C11H7O3Re (P-1): calculated and measured properties

### Volume
| source | value | notes |
|---|---|---|
| r2SCAN+rVV10 | 10.8 Å³/atom | calculated |
| experiment | 11.49 Å³/atom | 150 K, diffraction |